Calculated properties

r2SCAN, at 300 K with vibrations run on zinc rhodium oxide spinel finished: V(300 K) from r2SCAN with phonon contributions = 11.15 A^3/atom [observed: volume 11.12 Å³/atom (diffraction)]
r²SCAN run on SnPd2Li(331) surface [Fm-3m] finished: work function φ = 3.95 eV
GGA-PBEsol run on Nb4CN3 [P3m1] finished: magnetization M = 0.00 Bohr magnetons per atom
HSE run on MgGaSiAs3 [Cc] finished: calculated Eg = 2.01 eV
r²SCAN run on SnIr2Sb4Te [Pnnm] finished: calculated density = 9.08 g/cm3, signed distance to the hull of all other phases (positive above) = 1 meV/atom, cohesive energy = 4.16 eV/atom
Boltzmann equation in r2SCAN run on molybdenum trioxide (MoO3) [I23], temperature: 300 finished: κl,avg (300 K, phonon BTE, r2SCAN) = 5.06 W/m·K, lowest directional κL at 300 K (r2SCAN, phonon BTE) = 5.06 W/m·K, κL anisotropy (max/min) at 300 K from the r²SCAN phonon BTE = 1.00, mean ratio of phonon line width to phonon frequency at 300 K (DFT-BTE, r2SCAN) = 1.79 %, r2SCAN BTE coherent share of κ_lat at 300 K = 10.65 %
r²SCAN run on MoTaCN [Pmm2] finished: bulk modulus B = 357 GPa
r²SCAN run on NiHf2(103) surface [I4/mcm], spin-unpolarized finished: work function φ = 3.77 eV
r2SCAN+U run on TaCrTb2O7 [P4122] finished: calculated density = 8.25 g/cm3, signed distance to the hull of all other phases (positive above) = 29 meV/atom
r²SCAN run on WTa2LuDyCaN6(001) surface [C2221] (remark: may be polar) finished: γ_surf = 3.65 J/m2
r²SCAN run on Mo4TiN3 [Cmcm] finished: cell volume per atom = 11.4 A^3/atom
GGA-PBEsol run on Be3Ni4Si2 [R-3m] finished: shear elastic modulus = 83 GPa, modulus of elasticity in tension = 216 GPa
r²SCAN run on AlLaBa3GeO8 [P21] finished: magnetization M = 0.00 Bohr magnetons per atom
r²SCAN run on schiavinatoite (NbBO4), temperature: 300 finished: phonon thermal conductivity κph in the direction where it is highest, from the Boltzmann equation with r2SCAN at 300 K = 46.25 W/m·K, mean κ_lat at 300 K with no phonon–isotope scattering (r2SCAN phonon BTE) = 38.63 W/m·K, proportion of heat-carrying phonon scattering due to four-phonon interactions in an r2SCAN BTE calculation at 300 K = 2.3 %, cutoff MFP giving half of the total lattice thermal conductivity at 300 K by the BTE with the r2SCAN meta-GGA = 109.0 nm, lattice contribution to the thermal conductivity along a at 300 K (Boltzmann transport, r2SCAN functional) = 34.56 W/m·K, lattice thermal cond. κ_latt ∥ b (T = 300 K, r2SCAN, Boltzmann eq.) = 34.56 W/m·K
r²SCAN run on ZrSc2N3 [P-3m1] finished: shear elastic modulus = 174 GPa, modulus of elasticity in tension = 416 GPa
TASK run on cadmium silicon phosphide chalcopyrite finished: calculated energy difference ΔEg between the smallest direct and fundamental band gaps in TASK = 0.00 eV
r2SCAN+D4, with independent particles run on Sb8Se3 [R-3m] finished: imaginary part of the film's refractive index at 248 nm = 2.42, refractive index n of the film at 248 nm = 1.03
r2SCAN+rVV10 run on NbTiCa2O6 [P21/c] finished: signed distance to the hull of all other phases (positive above) = 11 meV/atom, cohesive energy = 6.65 eV/atom
r2SCAN+rVV10 run on germanium disulfide-II finished: calculated density = 3.25 g/cm3, cohesive energy = 3.80 eV/atom [observed: GeS2 (orthorhombic, Fdd2): density 2.94 g/cm³ (single crystal); GeS2 (phase not stated): cohesive energy 3.63 eV per atom (heats of formation)]
Boltzmann equation in PET-MAD, on a structure that the potential relaxed and DFT didn't run on GaBaON [Pbca], temperature: 300 finished: proportion of lattice thermal conductivity due to interband phonon tunnelling at 300 K (Boltzmann transport, machine-learned interatomic potential) = 41.66 %, relative contribution of four-phonon processes to the scattering of heat-carrying modes at 300 K, from the Boltzmann transport equation with a machine-learned potential = 10.9 %, Λ50 at 300 K (phonon BTE, MLIP) = 9.6 nm, lattice thermal conductivity along the a axis at 300 K from the Boltzmann transport equation with a machine learning interatomic potential = 0.97 W/m·K, b-axis lattice thermal conductivity at 300 K (machine-learned interatomic potential, phonon BTE) = 1.11 W/m·K, lattice contribution to the c-axis thermal conductivity at 300 K from Boltzmann transport theory with a machine learning potential (MLP) = 1.42 W/m·K
r2SCANh run on sodium perrhenate (NaReO4) [P-1] finished: ion-clamped dielectric constant = 2.30, lowest Γ-point optical vibrational wavenumber = 23 cm^-1, max. Gamma-point phonon frequency (incl. LO/TO splitting) = 1045 cm^-1
r²SCAN run on Th2PbO2(102) surface [I4/mmm] finished: γ_surf = 1.04 J/m2
DD-RSH-CAM with spin-orbit coupling run on MgSnP2O8 [C2/m] finished: calculated lowest direct band-to-band transition energy minus band gap in DD-RSH-CAM = 0.07 eV
r²SCAN run on GeSiO4 [Cmmm], temperature: 300 finished: phonon thermal conductivity κph in the direction where it is highest, from the Boltzmann equation with r2SCAN at 300 K = 68.61 W/m·K, mean κ_lat at 300 K with no phonon–isotope scattering (r2SCAN phonon BTE) = 55.00 W/m·K, proportion of heat-carrying phonon scattering due to four-phonon interactions in an r2SCAN BTE calculation at 300 K = 2.3 %, cutoff MFP giving half of the total lattice thermal conductivity at 300 K by the BTE with the r2SCAN meta-GGA = 63.7 nm, lattice contribution to the thermal conductivity along a at 300 K (Boltzmann transport, r2SCAN functional) = 48.28 W/m·K, lattice thermal cond. κ_latt ∥ b (T = 300 K, r2SCAN, Boltzmann eq.) = 40.89 W/m·K
HSE06 with spin-orbit coupling where it matters, over all directions run on Ba2GeSb4S10 [P42/mbc] finished: CBM effective mass = 0.44 mₑ
r²SCAN run on InTi2B2 [P-6m2] finished: formation energy = -0.80 eV/atom
Boltzmann equation in PET-MAD, on a structure that the potential relaxed and DFT didn't run on SnMgCs2Te4 [C2/c], temperature: 300 finished: average fractional linewidth Γ/ω at T = 300 K from the phonon BTE with an ML potential = 8.57 %
r2SCAN+rVV10 run on Sn7AgPd6Mg6Li7 [R3] finished: magnetization M = 0.00 Bohr magnetons per atom
r²SCAN run on Ru2CuO4 [Fd-3m] finished: cell volume per atom = 11.0 A^3/atom
r²SCAN run on NbMg2O2F3 [P2/m], temperature: 300 finished: r2SCAN BTE lattice thermal conductivity along c at 300 K = 4.30 W/m·K
Boltzmann equation in the hybrid HSE06 run on Ga2La2PbBaO8 [P21], temperature: 300 finished: average lattice thermal conductivity at 300 K from the Boltzmann transport equation (HSE06) = 1.63 W/m·K, lattice thermal conductivity along the least conductive direction at 300 K (BTE, HSE06) = 1.56 W/m·K, ratio of maximum to minimum directional lattice thermal conductivity at 300 K from the Boltzmann transport equation with HSE06 = 1.12, average frequency-normalised phonon broadening at 300 K at the HSE06 level = 3.4 %, relative coherence contribution to the lattice thermal conductivity at 300 K (BTE, HSE06) = 25.37 %
r²SCAN run on CdCu2SiSe3S [Cm] finished: cell volume per atom = 21.5 A^3/atom